Computed values

[HSE06] SiHCl (P21/m, No. 11): calculated band-gap energy = 3.21 eV
[r2SCAN] BaPd (Pm-3m): calculated band-gap energy = 0.00 eV
[HSE06 with spin-orbit coupling] 2H-MoTe2: calculated band-gap energy = 1.06 eV; vs expt.: band gap 0.88 eV (2H, 300 K, infrared measurement at ambient conditions)
[HSE06] Cu2BeSiSe4 (Pmn21, No. 31): calculated band-gap energy = 1.86 eV
[DD-r2SCANH with spin-orbit coupling] cubic SrGeO3: calculated band-gap energy = 3.14 eV; vs expt.: band gap 2.7 eV (cubic perovskite)
[GW (G0W0@r2SCAN)] RbCaH3 (Pm-3m), start: r²SCAN: calculated band-gap energy = 6.22 eV
[r2SCAN] Y2AsTe (R-3m, No. 166): calculated band-gap energy = 0.00 eV
[G0W0 with spin-orbit coupling] PbV2O6 (C2/m, No. 12): calculated band-gap energy = 3.21 eV; vs expt.: PbV2O6 (Pnma): band gap 2.6 eV
[HSE06] Ag2SrSiSe4 (I222, No. 23): calculated band-gap energy = 1.02 eV
[r2SCAN+rVV10] YScTe2 (P-3m1): calculated band-gap energy = 0.00 eV
[DD-RSH-CAM with spin-orbit coupling] PbBrF (P4/nmm): calculated band-gap energy = 3.89 eV
[DD-r2SCANH with spin-orbit coupling] Li2CuVS4 (P-42m, No. 111): calculated band-gap energy = 3.19 eV
[PBEsol] Hf5Pb3O (P63/mcm, No. 193): calculated band-gap energy = 0.00 eV
[PBEsol] cubic perovskite BaZrO3: calculated band-gap energy = 3.17 eV; vs expt.: band gap 4.74 eV (cubic perovskite, UV-visible transmittance)
[DD-RSH-CAM with spin-orbit coupling] Cs2AgYF6 (Fm-3m): calculated band-gap energy = 8.97 eV
[r2SCAN+rVV10] GeClF (P21, No. 4): calculated band-gap energy = 3.95 eV